Simulation summary

lithium silver iodide Li4AgI5 (space group No. 82) | hybrid DFT (HSE06) | computed smallest direct gap: 4.61 eV
BaHCl (space group P4/nmm) | hybrid DFT (HSE06) | computed smallest direct gap: 4.52 eV
CaSiF6 (space group R-3m) | r²SCAN0 | computed smallest direct gap: 11.60 eV | density ρ: 3.58 g cm⁻³ | energy relative to competing phases: 45 meV atom⁻¹; vs experiment: CaSiF6 (phase not stated): density = 2.66 g/cm³ (291 K)
BaCrHO2 (space group No. 8) | DFT (r2SCAN) | computed smallest direct gap: 2.02 eV
ordered LiIn0.4Al0.6S2 (space group No. 5) | hybrid DFT (HSE06) | computed smallest direct gap: 4.01 eV
LaAuSeS (space group No. 57) | hybrid DFT (HSE06) | computed smallest direct gap: 1.94 eV
sodium molybdenum iron arsenide Na4MoFe2As4 (space group No. 111) | r²SCAN+rVV10 | computed smallest direct gap: 0.19 eV
trigonal Li2ZrF6 | hybrid DFT (HSE06) | computed smallest direct gap: 9.13 eV
Rb2PtO2 (space group Immm) | hybrid DFT (HSE06) | computed smallest direct gap: 3.38 eV | density ρ: 7.22 g cm⁻³ | energy relative to competing phases: 30 meV atom⁻¹
monoclinic KClO3 (space group No. 11) | DFT (PBE) | computed smallest direct gap: 5.43 eV; vs experiment: band gap = 8.0 eV (reflection and photoemission yield spectra)
sodium indium sulfide NaInS2 (space group No. 3) | hybrid DFT (HSE06) | computed smallest direct gap: 1.39 eV
scheelite-type PbWO4 (space group No. 88) | hybrid DFT (HSE06) | computed smallest direct gap: 4.44 eV; vs experiment: band gap = 3.9 eV (scheelite)
Li3(BF4)F2 (space group No. 5) | hybrid DFT (HSE06) | computed smallest direct gap: 9.26 eV | density ρ: 2.02 g cm⁻³
Y3AlO6 (space group Cmc21) | hybrid DFT (HSE06) | computed smallest direct gap: 6.25 eV | density ρ: 4.98 g cm⁻³ | energy relative to competing phases: 18 meV atom⁻¹
KPaOF4 (space group No. 12) | hybrid DFT (HSE06) | computed smallest direct gap: 5.45 eV
lithium copper niobium sulfide LiCu2NbS4 (space group No. 82) | hybrid DFT (HSE06) | computed smallest direct gap: 2.09 eV